compound & space group & case & functional & remark & volume [Å³ per atom] & expt. \\
\hline
ZrTeFI & P1 & - & PET-MAD-S 1.6+D3(BJ) (machine-learned potential) & - & 25 & - \\
MnCo4Al5 & P4/mmm & +0.75% uniaxial strain along [100] & DFT-PBEsol & - & 12 & - \\
Ga$_{3}$PAsSb & P3m1 & -2% [0001] uniaxial strain & PET-MAD-S 1.6 (machine-learned potential) & - & 24 & - \\
Mo$_{7}$Nb$_{3}$ & C2/m & - & DFT-PBEsol & - & 16 & - \\
InScSr$_{2}$Te$_{4}$ & P2/m & - & mBEEF & - & 34 & - \\
Ag$_{2}$ScNaCl$_{6}$ & R3 & at 6 gigapascals & DFT-r2SCAN & - & 21 & - \\
CdBaO$_{2}$ & P3$_{1}$21 & - & DFT-HSE06 & - & 20 & CdBaO2 (Pnma): volume 16.86 Å³/atom (diffraction) \\
2H-NbSe2 & P63/mmc & +4.5% uniaxial strain along [1-100] & optB88-vdW & - & 24 & unstrained NbSe2 (P63/mmc): volume 21.44 Å³/atom (diffraction) \\
Zn5Ir6Al & Immm & -1% uniaxial strain along [100] & DFT-r2SCAN & - & 13 & - \\
LaLuP2 & R-3m & - & DFT-r2SCAN & - & 24 & - \\
ScInN$_{2}$ & P3m1 & - & DFT-PBEsol & - & 14 & - \\
GaIn$_{2}$P$_{2}$As & Immm & - & DFT-PBEsol & - & 20 & - \\
Hf$_{2}$LiCl$_{6}$ & P$\bar{3}$1m & at 1 gigapascals & HISS & - & 21 & - \\
ZnSbAs & P3m1 & - & DFT-PBEsol & - & 21 & - \\
chalcopyrite zinc silicon arsenide & - & +2.4% [001] uniaxial strain & DFT-HSE06 & - & 22 & - \\
Cu2ZnGeTe4 & I-4 & +1% uniaxial strain along [001] & PBEsol+D3(BJ)+U & - & 26 & - \\
rhombohedral barium bismuthate & - & - & DFT-HSE06 & - & 16 & volume 16.58 Å³/atom (diffraction) \\
BaSrSb & I4/mmm & - & PET-OMat-S (machine-learned potential) & - & 41 & - \\
PdAuIn & I4mm & - & DFT-PBEsol & - & 17 & - \\
Ni$_{2}$CoRu & Imm2 & -1.5% [001] uniaxial strain & DFT-PBEsol & - & 11 & - \\
CoCu3Ni3 & Imm2 & - & PET-OMat-S (machine-learned potential) & - & 11 & - \\
NiAgPt$_{2}$Si$_{4}$ & Pm & - & BLYP & - & 16 & - \\
Mg3TiRh4 & P4/mmm & - & DFT-PBEsol & - & 14 & - \\
NiCuZr$_{4}$ & I422 & - & mBEEF & - & 18 & - \\
InZn$_{2}$Sb$_{2}$ & I4/mmm & +2.4% equibiaxial strain in (110) & vdW-DF-cx & - & 25 & - \\
Nb$_{2}$WTaSi$_{4}$Sb$_{4}$ & I4mm & - & r2SCAN+SOC & - & 18 & - \\
ZnHgO$_{2}$ & R$\bar{3}$m & -1.6% equibiaxial strain in (10$\bar{1}$0) & SevenNet-0 (machine-learned potential) & doubtful: a label or description may not fit the structure that was computed & 14 & - \\
Sr2YScCu4Zn4 & C2/m & - & DFT-PBEsol & - & 20 & - \\
Y3Sc3Al2N8 & R3m & +0.75% uniaxial strain along [1-100] & PET-OMAD-S (machine-learned potential) & - & 12 & - \\
SnPb$_{2}$CaTe$_{3}$S & Pm & - & DFT-PBEsol & - & 31 & - \\
MgK$_{2}$Cl$_{2}$Br$_{2}$ & I4/mmm & - & PET-OMat-S (machine-learned potential) & - & 30 & - \\
Co$_{13}$Rh$_{3}$ & Cmm2 & +2% equibiaxial strain in (010) & DFT-PBEsol & - & 11 & - \\